First-principles data

tetragonal CuCsRbBr<sub>4</sub> (No. 119); r2SCAN (remark: doubtful); directional harmonic mean hole mass ⟨1/m<sub>h</sub>*⟩⁻¹: 1.475 mₑ
orthorhombic SiGeN<sub>2</sub>F<sub>2</sub> (No. 65), under an applied pressure of 6 GPa; HSE06@PBE; calculated electronic band gap: 2.88 eV
hexagonal Au<sub>5</sub>Sr (No. 191); PBE; cell volume per atom: 21.9 Å^3/atom [observed: volume 21.10 Å³/atom (diffraction)]
tetragonal ScGeSbTe<sub>4</sub> (No. 119), ε<sub>biax</sub> = +1.5% in the (001) plane, all other strains zero; PET-OMAD-S (machine-learned potential); strain energy E<sub>s</sub>: 5.425 meV/atom; mean in-plane stress σ<sub>∥</sub> (positive = tensile): 1.909 GPa
ZrTa7C8 (I4/mmm), -2.4% biaxial strain in the (001) plane; PBEsol; perpendicular strain ε<sub>⊥</sub> along the (001) normal: 0.873 %
trigonal ZrSiC<sub>2</sub> (No. 156); revPBE; calculated E<sub>g</sub> (direct): 1.135 eV
hexagonal Co<sub>6</sub>ZrSi<sub>2</sub>Ge<sub>4</sub> (No. 187); PBE; mean density of states in a window of roughly ±0.4 eV centred on E<sub>F</sub>: 0.652 states/eV per atom
tetragonal Hf<sub>2</sub>SrBaO<sub>6</sub> (No. 121), ε<sub>biax</sub> = +2% in the (110) plane, all other strains zero; PET-OMAD-S (machine-learned potential); strain energy E<sub>s</sub>: 13.26 meV/atom; mean in-plane stress σ<sub>∥</sub> (positive = tensile): 7.274 GPa
cubic Zn<sub>2</sub>K (No. 227); TPSS; cell volume per atom: 23.2 Å^3/atom
cubic TiHfSrBaO<sub>6</sub> (No. 216); PBE; cell volume per atom: 13.5 Å^3/atom
orthorhombic ordered Sb<sub>2</sub>Se<sub>1.5</sub>Te<sub>1.5</sub> (No. 31), under biaxial strain of +0.5% in the (010) plane; PET-MAD-S 1.6+D3(BJ) (machine-learned potential); cell volume per atom: 30.7 Å^3/atom
tetragonal AgCsO (No. 139); PBE+D4; heat of formation: -0.72 eV/atom
HgZn3Se2Te2 (P3m1); PBE; bulk modulus B: 45 GPa
Tl3Cu5O4 (Cm); MACE-MPA-0 (machine-learned potential); heat of formation: -0.52 eV/atom
orthorhombic ZrAl<sub>2</sub>O<sub>5</sub> (No. 63), +1.12% [100]/[001] shear strain; rigid-ion Morse (force field); strain energy E<sub>s</sub>: 0.422 meV/atom; stress in shear: 1.076 GPa
BiSBr, sheet; r2SCAN; electron band mass: 0.15 mₑ